1. trigonal KRhTe$_{2}$ (P-3m1): PET-OMat-S (machine-learned potential) V/N 28.8 Å³ per atom
2. cubic Rb$_{2}$HgTe (Fm-3m): LDA V/N 35.2 Å³ per atom
3. ZnAlSbS (R3m): SCAN V/N 24.5 Å³ per atom
4. rhombohedral NiPd$_{2}$Cu$_{3}$P$_{6}$ (R-3): PET-OMat-S (machine-learned potential) V/N 14.6 Å³ per atom
5. L11 PtCu (R-3m): TPSS V/N 13.6 Å³ per atom
6. orthorhombic Li$_{2}$SnSe$_{3}$ (Imm2): r²SCAN V/N 25.6 Å³ per atom [experiment: Li2SnSe3 (Cc): volume = 25.08 Å³/atom (173 K, diffraction)]
7. trigonal Rb$_{2}$TiCl$_{6}$ (P-3m1): r2SCAN+SOC V/N 27.5 Å³ per atom [experiment: Rb2TiCl6 (Fm-3m): volume = 27.13 Å³/atom (diffraction)]
8. rhombohedral ordered CdS$_{0.4}$Se$_{0.6}$ (R3m): LDA V/N 26.0 Å³ per atom
9. monoclinic ordered Hg$_{0.5}$Zn$_{0.5}$Se$_{0.25}$S$_{0.75}$ (C2): r2SCAN+D3(BJ)-ATM V/N 23.0 Å³ per atom
10. tetragonal Ti$_{4}$WC$_{4}$ (I4/m): PET-OMat-S (machine-learned potential) V/N 11.2 Å³ per atom
11. monoclinic ordered CaSn$_{0.5}$Ge$_{0.5}$Se$_{2}$ (P2/m), (001)-plane biaxial strain: -1.5%: MACE-MPA-0 (machine-learned potential) V/N 26.1 Å³ per atom
12. HfTiZr2N (Pmmm): r²SCAN V/N 17.5 Å³ per atom